Crystal & Space group & Case & experiment & Functional & Remark & Result \\
\hline
Pb$_3$SnSTe$_3$ & R3m, No. 160 & - & - & hybrid DFT (HSE06) & - & calculated band-gap energy 0.75 eV \\
Ta2ZrSi6 & C222 & - & - & MS-B86bl & - & volume 15.0 Å³ per atom \\
ordered Hg$_{0.5}$Zn$_{0.5}$Se & P6$_3$mc, No. 186 & - & - & OFR2 & doubtful: it includes the strain energy of another functional's geometry & formation enthalpy -0.45 eV atom⁻¹ \\
PbSbTe3 & P21/m & - & - & SCAN & doubtful: it includes the strain energy of another functional's geometry & formation enthalpy -0.14 eV atom⁻¹ \\
BeHgS$_2$ & P-4m2, No. 115 & - & - & hybrid DFT (HSE06) & - & calculated E$_g$ (direct) 1.990 eV \\
SrHgIn$_2$Ge & I4mm, No. 107 & (110)-plane biaxial strain: -1.6% & - & mBEEF & - & N(E) within ~0.2 eV of E$_F$ 0.295 states/eV per atom; elastic strain energy 2.244 meV/atom; half-trace of the in-plane stress tensor (compression negative) -0.747 GPa \\
Mg2Si2AsP3 & C2 & - & - & DFT (r2SCAN) & - & bulk modulus B$_0$ 76 GPa \\
Ga$_3$InNAs$_3$ & Pmm2, No. 25 & - & - & BLYP & - & N(E) within ~0.2 eV of E$_F$ 0.038 states/eV per atom \\
CdZn$_2$S$_3$ & Cc, No. 9 & - & - & DFT (LDA) & doubtful: it includes the strain energy of another functional's geometry & formation enthalpy -0.79 eV atom⁻¹ \\
SnO$_2$ (stannic oxide) & Fddd, No. 70 & - & SnO2 (P42/mnm): Debye temperature 570 K & DFT (r2SCAN) & - & θ$_D$^el 420.3 K \\
Na$_3$VS$_2$Se$_2$ & Cmm2, No. 35 & - & - & DFT-PBEsol & - & min. optical phonon freq. at Γ (imag. as negative) 30.85 cm^-1; orientationally averaged electronic relative permittivity ε$_r$,∞ 2.532; n$_{avg}$ (long-wavelength limit, mean over directions) 1.591 \\
Cu$_2$CrS$_4$ & P-42m, No. 111 & (001)-plane biaxial strain: -2% & - & hybrid DFT (HSE06) & - & calculated band-gap energy 1.10 eV \\
Cu$_3$Si (tricopper silicide) & P6$_3$/mmc, No. 194 & - & Cu3Si (phase not stated): formation enthalpy -13.6 kJ/mol & DFT (r2SCAN) & - & formation enthalpy -0.05 eV atom⁻¹ \\
HOF & P2$_1$2$_1$2$_1$, No. 19 & pressurized to 2 GPa & - & r²SCAN+D3(BJ) & without LO-TO splitting & maximum zone-center phonon frequency (no LO-TO splitting) 3394 cm^-1 \\
PdPtF$_6$ & R-3, No. 148 & - & - & DFT-PBEsol & - & N(E) within ~0.2 eV of E$_F$ 1.167 states/eV per atom \\
Sr$_4$MgCdP$_2$As$_2$ & Pm, No. 6 & - & - & DFT-PBEsol & - & bulk modulus B$_0$ 44 GPa \\
YNiSi & P4/nmm & - & - & DFT (r2SCAN) & - & N(E) within ~0.2 eV of E$_F$ 0.809 states/eV per atom; Drude plasma energy ħω_p averaged over directions 3.242 eV; basal-plane Drude plasma energy ħω_p 3.495 eV; unscreened plasma frequency along c 2.666 eV; product of resistivity and electron mean free path, averaged over directions 14.34 10⁻¹⁶ Ω m²; basal-plane resistivity scaling figure of merit (ρ$_{0λ}$) 11.91 10⁻¹⁶ Ω m² \\
AuAg$_2$Zn & P4/mmm, No. 123 & - & - & DFT (r2SCAN) & - & N(E) within ~0.2 eV of E$_F$ 0.268 states/eV per atom; Fermi-surface average of v$_F$ 12.12 10⁵ m/s \\
TaNb2S6H3 & Cm & on the lattice of TaNb2Se6H3 & - & r²SCAN+D3(BJ) & without LO-TO splitting & maximum zone-center phonon frequency (no LO-TO splitting) 1292 cm^-1 \\
BaAu$_3$Ga$_2$ & P6/mmm, No. 191 & with the lattice vectors of BaPd$_3$Ga$_2$ & - & DFT-PBEsol & - & calculated band-gap energy 0.00 eV \\
VS & Cm & on the lattice of NbS & - & HSE12s & - & net magnetization 1.00 μB per atom \\
ZnSiN2 & I-42d & +1.2% biaxial strain in the (001) plane & - & BEEF-vdW & - & volume 10.7 Å³ per atom \\
BaCa$_2$SeO$_6$ & R-3, No. 148 & (0001)-plane biaxial strain: -2% & - & r²SCAN+D4 & - & calculated band-gap energy 3.38 eV \\
orthorhombic silicon diselenide & Ibam, No. 72 & pressurized to 1 GPa & SiSe2 (Ibam) at ambient pressure: volume 28.25 Å³/atom (diffraction) & PET-MAD-S 1.6+D3(BJ) (machine-learned potential) & - & volume 26.3 Å³ per atom \\